DFT results

CGeN2 (P63/mmc) / DFT-HSE06 / calculated smallest direct gap: 1.927 eV
CFe2Ge2LaY (Cm) / DFT-r2SCAN / volume: 17 Å³/atom
fergusonite yttrium niobate (C2/c) / DFT-PBEsol / density: 5.632 g/cm³ / mean distance to the nearest neighbour: 1.951 Å / lattice constant a: 6.998 Å / lattice constant b: 10.91 Å / lattice constant c: 5.057 Å / β of the conventional cell: 131.3 °; vs lab value: density 5.52 g/cm³, a = 7.645, b = 10.999, c = 5.317 Å (structure refinement by Weitzel & Schröcke, on the paper's own axes)
CInSSc (P2/m), uniaxial strain ∥ [001]: +1.5% / DFT-PBEsol / density of states within about 0.2 eV of the Fermi level: 0.155 states/eV per atom / energy relative to the unstrained cell: 1.585 meV/atom / uniaxial stress, positive in tension: 2.317 GPa
PtTa7 (I4/mmm) / MACE-MPA-0 (machine-learned potential) / shear modulus (Hill average): 64.33 GPa / Young's modulus (Hill average): 177.3 GPa / elastic constant C11: 342.4 GPa / elastic constant C12: 183.9 GPa / elastic constant C13: 209.4 GPa / elastic constant C33: 290.8 GPa
Al3Fe2Ga (Fd-3m) / DFT-PBEsol / Poisson's ratio (Hill average): 0.283 / longitudinal speed of sound in a polycrystal: 6.745 km/s / transverse speed of sound in a polycrystal: 3.709 km/s / elastic Debye temperature: 521.0 K
Cu5Sn (Cmmm) / DFT-PBEsol / density: 9.289 g/cm³ / mean distance to the nearest neighbour: 2.551 Å / lattice constant a: 3.827 Å / lattice constant b: 10.70 Å / lattice constant c: 3.810 Å / mean distance from the Cu site to its 12 nearest neighbours: 2.636 Å
Hg3PbTe4 (Pm-3m) / DFT-PBEsol / density of states within about 0.2 eV of the Fermi level: 0.498 states/eV per atom
C6H17SbN2O5 (P-1) / rVV10 / energy of formation: -0.5 eV/atom
BaSb2Zn (P4/nmm) / r2SCAN+rVV10 / density of states within about 0.2 eV of the Fermi level: 0.129 states/eV per atom
FeCo (R-3m) / PBEsol+SOC / density of states within about 0.2 eV of the Fermi level: 1.382 states/eV per atom / largest spin moment on one atom: 2.251 μB / largest orbital moment on one atom, in size: 0.071 μB; vs lab value: FeCo (Pm-3m): ordered moment 2.9 μB (for Fe)
InSb (indium(III) antimonide) (Cmcm) / r2SCAN+D4 / reflectance at 589 nm: 68.29 % / refractive index at 589 nm: 3.618 / extinction coefficient at 589 nm: 4.931 / refractive index at 193 nm: 0.776 / extinction coefficient at 193 nm: 2.121; vs lab value: InSb (F-43m): refractive index 3.96 (at 10000 nm)